Computed values

| formula | space group | case | method | remark | calculated band gap energy E$_g$ from DD-RSH-CAM [eV] | experimental value |
|---|---|---|---|---|---|---|
| calcite-type indium borate | - | - | DD-RSH-CAM | - | 6.49 | band gap 5.3 eV (calcite type, powder) |
| KHoO$_2$ | R$\bar{3}$m, No. 166 | - | DD-RSH-CAM | 4f levels left out | 7.34 | - |
| Cu2CdSnSeS3 | Cm | - | DD-RSH-CAM | - | 1.60 | - |
| AgMg2GaS4 | I-42m | - | DD-RSH-CAM | - | 4.09 | - |
| AgAsF$_6$ (silver hexafluoroarsenate) | Fm$\bar{3}$m, No. 225 | - | DD-RSH-CAM | - | 8.41 | - |
| BaZn$_2$O$_3$ | Immm, No. 71 | - | DD-RSH-CAM | - | 4.41 | - |
| Ag$_2$HgSiTe$_2$Se$_2$ | C2, No. 5 | - | DD-RSH-CAM | - | 1.27 | - |
| CdAlSbTe | Pmn2$_1$, No. 31 | - | DD-RSH-CAM | - | 2.30 | - |
| Bi$_2$TeO$_6$ | Cmce, No. 64 | - | DD-RSH-CAM | - | 3.82 | - |
| ZnGa$_2$GeN$_4$ | I$\bar{4}$2m, No. 121 | against: GaN | DD-RSH-CAM | - | 3.49 | ZnGa2GeN4 (alloy, P63mc): band gap 3.02 eV |
| Ga$_2$Te$_5$ (digallium pentatelluride) | I4/m, No. 87 | - | DD-RSH-CAM | - | 1.55 | Ga2Te5 (I4/m): smallest direct gap 1.36 eV (film, optical absorption corrected for scattering) |
| CdSiN$_2$ | Pna2$_1$, No. 33 | - | DD-RSH-CAM | - | 3.25 | - |